{"compound": "SnCSe4", "space_group": "C2/m", "method": "PBE", "remark": "doubtful: it includes the strain energy of another functional's geometry", "formation enthalpy [eV per atom]": 0.3}
{"compound": "SrMnAsBi", "space_group": "I4/mmm", "method": "PET-OMat-S (machine-learned potential)", "formation enthalpy [eV per atom]": -0.5}
{"compound": "SnPbSi3Ge5", "space_group": "P1", "method": "LDA", "formation enthalpy [eV per atom]": 0.1}
{"compound": "Ge2BiGaTe5", "space_group": "P3m1", "method": "LDA", "remark": "doubtful: it includes the strain energy of another functional's geometry", "formation enthalpy [eV per atom]": -0.1}
{"compound": "KLaTi2O6", "space_group": "P4/mmm", "system": "started as Amm2", "method": "MACE-MPA-0 (machine-learned potential)", "formation enthalpy [eV per atom]": -3.2}
{"compound": "Zn2PCl", "space_group": "P3m1", "method": "MACE-MPA-0+D3(BJ) (machine-learned potential)", "formation enthalpy [eV per atom]": -0.5}
{"compound": "Ba2ScNbO6", "space_group": "P4/mmm", "method": "PBE", "formation enthalpy [eV per atom]": -3.1}
{"compound": "HgCd2S2Se", "space_group": "P3m1", "method": "MS2", "formation enthalpy [eV per atom]": -0.5}
{"compound": "RbNaSe", "space_group": "F-43m", "method": "MACE-MPA-0 (machine-learned potential)", "formation enthalpy [eV per atom]": -1.0}
{"compound": "Li2NbSbO6", "space_group": "R3", "method": "MACE-MPA-0 (machine-learned potential)", "formation enthalpy [eV per atom]": -2.2}
{"compound": "ErGd2Zn9", "space_group": "R-3m", "method": "PBE+U", "formation enthalpy [eV per atom]": -0.3}
{"compound": "cubic pyrochlore Cd2Re2O7", "method": "PBEsol", "formation enthalpy [eV per atom]": -1.4}
{"compound": "GeBi2Se2Te2", "space_group": "R3m", "method": "PW91", "formation enthalpy [eV per atom]": -0.1}
{"compound": "Ba3Al2HfO8", "space_group": "Cm", "method": "PBEsol", "formation enthalpy [eV per atom]": -3.1}
{"compound": "LiBSe2", "space_group": "Cm", "method": "PBEsol", "formation enthalpy [eV per atom]": -0.4}
{"compound": "LiAuF2", "space_group": "P4/mmm", "method": "PBE", "formation enthalpy [eV per atom]": -1.3}
{"compound": "Ag4SrCS", "space_group": "P-6m2", "method": "PBEsol", "formation enthalpy [eV per atom]": 0.5}
{"compound": "Ag3Sb", "space_group": "Pmm2", "experimental value": "formation enthalpy = 1.13 kJ/mol (powder, EMF of galvanic cells against temperature)", "method": "PET-MAD-S 1.6 (machine-learned potential)", "formation enthalpy [eV per atom]": 0.1}
{"compound": "caesium hexafluoroarsenate", "space_group": "R-3", "method": "PET-MAD-S 1.6 (machine-learned potential)", "formation enthalpy [eV per atom]": -2.7}
{"compound": "BaSrTi2O6", "space_group": "Imm2", "method": "SevenNet-l3i5+D3(BJ) (machine-learned potential)", "formation enthalpy [eV per atom]": -3.2}
{"compound": "HfTi2VO8", "space_group": "Pm", "method": "BLYP", "remark": "doubtful: it includes the strain energy of another functional's geometry", "formation enthalpy [eV per atom]": -3.1}
{"compound": "MoTi4V2N7", "space_group": "R3m", "method": "SevenNet-l3i5 (machine-learned potential)", "formation enthalpy [eV per atom]": -1.3}
{"compound": "Hf2VC3", "space_group": "P2/m", "method": "rSCAN", "remark": "doubtful: it includes the strain energy of another functional's geometry", "formation enthalpy [eV per atom]": -0.9}
{"compound": "perovskite rubidium trifluoromanganate", "space_group": "Pm-3m", "method": "RPBE", "remark": "doubtful: it includes the strain energy of another functional's geometry", "formation enthalpy [eV per atom]": -2.5}